Crystal, Space group, System, Method, Remark, Result, measured
monoclinic CsRbAl2S4, "C2, #5", uniaxial [010] strain of -2%, DFT (r2SCAN), -, calculated Eg 3.99 eV, -
Li2TlAsBr6, R-3, -, DFT-PBEsol, -, lowest optical phonon frequency at Γ (imaginary shown as negative) 33.34 cm⁻¹; ε∞ (isotropic average) 4.649; isotropically averaged refractive index n(λ → ∞) 2.156, -
rhombohedral In2Au3Sb5, "R3m, #160", -, DFT-PBEsol, without LO-TO splitting, ω_max(Γ) 166 cm⁻¹, -
cubic RhAsSe, "P213, #198", (111) in-plane biaxial strain of -1.5%, MN12-SX, -, calculated Eg 1.81 eV, -
monoclinic InGa5Te3Se3, "Cm, #8", uniaxial [010] strain of -2%, DFT (LDA), -, calculated minimum direct band gap 1.094 eV, -
tetragonal Cs2TiBr5I, "I4mm, #107", (110) in-plane biaxial strain of -1%, DFT-PBEsol, without LO-TO splitting, ω_max(Γ) 254 cm⁻¹, -
tetragonal K4NaAg3O4, "I-42m, #121", -, WC, doubtful, directionally averaged hole effective mass (harmonic mean) 1.926 m_e, -
tetragonal IrRhSn4, "P4/mmm, #123", -, DFT (r2SCAN), -, room-temperature resistivity 16.2 μΩ·cm, -
cubic TiVMoCu, "F-43m, #216", -, SG4, -, D(E) averaged from about 0.2 eV below to about 0.2 eV above EF 1.221 states/eV per atom; average electron speed at the Fermi level 2.617 10⁵ m/s; G_VRH 57.15 GPa; E_Hill 155.6 GPa; c11 239.7 GPa; c12 160.4 GPa, -
orthorhombic Mg3Pt2Cu, "Cmmm, #65", -, DFT (r2SCAN), without LO-TO splitting, ω_max(Γ) 326 cm⁻¹, -
tetragonal W2InSi3, "P4mm, #99", -, SCAN, -, calculated Eg 0.00 eV, -
open-framework Si (Si24), -, uniaxial [010] strain of -1.6%, hybrid DFT (HSE06), without LO-TO splitting, ω_max(Γ) 557 cm⁻¹, "unstrained Si (diamond cubic, Fd-3m): highest zone-centre phonon 520 cm⁻¹ (single crystal, micro-Raman)"
1T-HfS2, P-3m1, +0.75% uniaxial strain along [11-20], rev-vdW-DF2, -, E(ε) − E(0) 0.469 meV atom⁻¹; uniaxial stress σ (positive in tension) 0.994 GPa, -
ZrAuCuAl, F-43m, on the lattice of ZrNiCuAl, DFT (LDA), -, D(E) averaged from about 0.2 eV below to about 0.2 eV above EF 0.330 states/eV per atom, -
MnCo2Sn3, Cmmm, "+2% biaxial strain in the (100) plane, other dimensions held", DFT (r2SCAN), -, net magnetization 1.00 μB per atom, -
HfPtSn2S8, C2/m, -, MACE-MPA-0 (machine-learned potential), -, heat of formation -0.65 eV atom⁻¹, -